DFT results

Calculations on orthorhombic In₄Ga₂Al₂SbAs₇ [Amm2, orthorhombic] with MACE-MPA-0 (machine-learned potential) yield a volume of 27 Å3/atom.
Calculations on orthorhombic intermetallic Ru₃Os [Imm2, orthorhombic] with DFT (PBE) yield a volume of 14 Å3/atom.
Calculations on hexagonal TiO₂ (titanium dioxide) [P6₃/mmc, hexagonal] with DFT (LDA) yield a volume of 24 Å3/atom. In experiments on TiO2 (P42/mnm), the volume is 10.39 Å³/atom (300 K, diffraction).
With MACE-MPA-0 (machine-learned potential), we obtain for monoclinic KHS (potassium hydrosulfide) [P2₁/m, monoclinic] a volume of 24 Å3/atom.
With PET-OMat-S (machine-learned potential), we obtain for orthorhombic manganese cobalt arsenide MnCoAs [Pmm2, orthorhombic] a volume of 13 Å3/atom.
With DFT (PBEsol), we obtain for tetragonal palladium oxide a volume of 12 Å3/atom. Experimentally, PdO (P42/mmc) has a volume of 12.23 Å³/atom (diffraction).
With DFT (LDA), we obtain for cubic SrSnO3 [Pm-3m] a volume of 13 Å3/atom. Measurements on SrSnO3 (Pnma) find a volume of 13.07 Å³/atom (diffraction).
Calculations on trigonal ordered Ga₀.₅Al₀.₅As [P3m1, trigonal] with DFT (PBEsol) yield a volume of 23 Å3/atom.
Calculations on α-quartz silica [P3₂21, trigonal] with DFT (PBEsol) yield a volume of 13 Å3/atom. As measured, it has a volume of 12.62 Å³/atom (diffraction).
Calculations on cubic cesium potassium sodium selenide CsK₃Na₄Se₄ [P4̄3m, cubic] with DFT (r2SCAN) yield a volume of 34 Å3/atom.
Calculations on orthorhombic tungsten titanium selenide WTiSe₄ [Pmma, orthorhombic] with rev-vdW-DF2 yield a volume of 22 Å3/atom.
With MACE-MPA-0+D3(BJ) (machine-learned potential), we obtain for monoclinic Si₂GeN₄ [P2₁/m, monoclinic] a volume of 11 Å3/atom.
With DFT (PBEsol), we obtain for rock-salt zirconium nitride [Fm3̄m, cubic] a volume of 12 Å3/atom. In the lab, it shows a volume of 11.99 Å³/atom (diffraction).
Calculations on hexagonal intermetallic CoPd [P6̄m2, hexagonal] with MEAM (force field) yield a volume of 13 Å3/atom.
Calculations on Hf3S4Se2 [C2/m] with optB88-vdW yield a volume of 23 Å3/atom.
With DFT (PBEsol), we obtain for tetragonal copper silver tantalum selenide CuAg₂TaSe₄ [P4̄2m, tetragonal] a volume of 26 Å3/atom.